Computed values

Compound; Space group; Case; Method; Remark; Result; observed
Li3Rh6SiGe2; Immm; -; TM; doubtful: the cell isn't fully relaxed; volume 12 Å^3/atom; -
β-silver tetraiodocadmate; No. 121; -2.4% biaxial strain in the (100) plane; PBEsol; -; "lowest q = 0 optical phonon frequency ν_opt (minus sign if imaginary) 30.92 cm⁻¹; mean clamped-ion dielectric constant 5.164; zero-frequency electronic refractive index (directional average) 2.272"; -
CuPtSbS2; No. 36; -; PET-OMat-S (machine-learned potential); -; B_0 93 GPa; -
NiCo2Si3P6; No. 5; -2.4% biaxial strain in the (010) plane; r²SCAN; without LO-TO splitting; highest-frequency Γ mode without LO–TO splitting 532 cm⁻¹; -
anhydrous magnesium sulfate; No. 82; +1% uniaxial strain along [001]; B1WC; -; volume 18 Å^3/atom; unstrained MgSO4 (Pnma): volume 11.30 Å³/atom (4 K, diffraction)
RbMgBi; P4/nmm; -; PBEsol; -; Debye temperature derived from elastic moduli 160.2 K; -
MgZn2Se3; P3m1; -; PET-OMat-S (machine-learned potential); -; "lowest q = 0 optical phonon frequency ν_opt (minus sign if imaginary) 46.59 cm⁻¹; lattice thermal conductivity at 300 K, averaged over x, y and z 11.29 W/(m·K); 300 K lattice thermal conductivity (LTC) transverse to the c axis 11.75 W/(m·K); c-axis lattice thermal conductivity at 300 K 10.39 W/(m·K); isotopically pure lattice thermal conductivity κ_pure at 300 K, averaged over x, y and z 11.85 W/(m·K)"; MgZn2Se3 (alloy, P63mc): thermal conductivity 2.287 W/(m K) (295 K, photopyroelectric calorimetry)
Al3Ga2P3As2; No. 160; +1% biaxial strain in the (0001) plane, other dimensions held; r²SCAN; -; "average distance from each atom to its closest neighbor 2.400 Å; shortest bond length from P to its first coordination sphere 2.374 Å; longest P–neighbour distance in the first coordination sphere 2.411 Å"; -
dilithium oxide; No. 136; started as Pnnm; LDA; -; computed direct gap E_g,dir 3.415 eV; -
Al2Ga3PAs4; No. 160; -; HSE06; -; "computed direct gap E_g,dir 1.900 eV; harmonic average of the effective mass of holes over crystal directions 0.196 m0"; -
GaTaP; No. 129; -; HSE06; -; computed bandgap 0.0 eV; -
Ag2B; P-3m1; -; HSE06; -; computed bandgap 0.0 eV; -
MgAg3B; P63/mmc; on the lattice of MgRh3B; optB86b-vdW; -; electronic DOS in a window of about ±0.2 eV centered on the Fermi energy 0.200 states/eV per atom; -
AlTaZrC; No. 186; on the lattice of TiTaAlC; r²SCAN; -; electronic DOS in a window of about ±0.2 eV centered on the Fermi energy 0.287 states/eV per atom; -
PtMg2O4; No. 55; -; TASK; doubtful; harmonic average of the effective mass of holes over crystal directions 2.563 m0; -
Cs4PI; No. 166; -; HSE06; -; m_e* 0.28 m0; -
AlGaN2; P3m1; 1 + 1 superlattice; PBEsol; -; volume 11 Å^3/atom; -
Ga3AgAs2Se2; No. 115; +1.2% biaxial strain in the (110) plane; HSE06; without LO-TO splitting; highest-frequency Γ mode without LO–TO splitting 279 cm⁻¹; -
ZnAu2SiTe4; No. 82; -; PBEsol; -; lowest q = 0 optical phonon frequency ν_opt (minus sign if imaginary) 22.03 cm⁻¹; -
In6N3PAs2; No. 157; at 6 GPa; r²SCAN; -; volume 20 Å^3/atom; -
SnSi3Ge4; No. 160; -; LDA; doubtful: it includes the strain energy of another functional's geometry; E_f 0.1 eV atom⁻¹; -
LiCuPt2; No. 225; -; r²SCAN+D3(BJ)-ATM; -; E_f -0.3 eV atom⁻¹; -
ZnAuZrMg; No. 216; -; PBEsol; -; computed bandgap 0.0 eV; -
CuIr2W; No. 139; -; BEEF-vdW; -; volume 14 Å^3/atom; -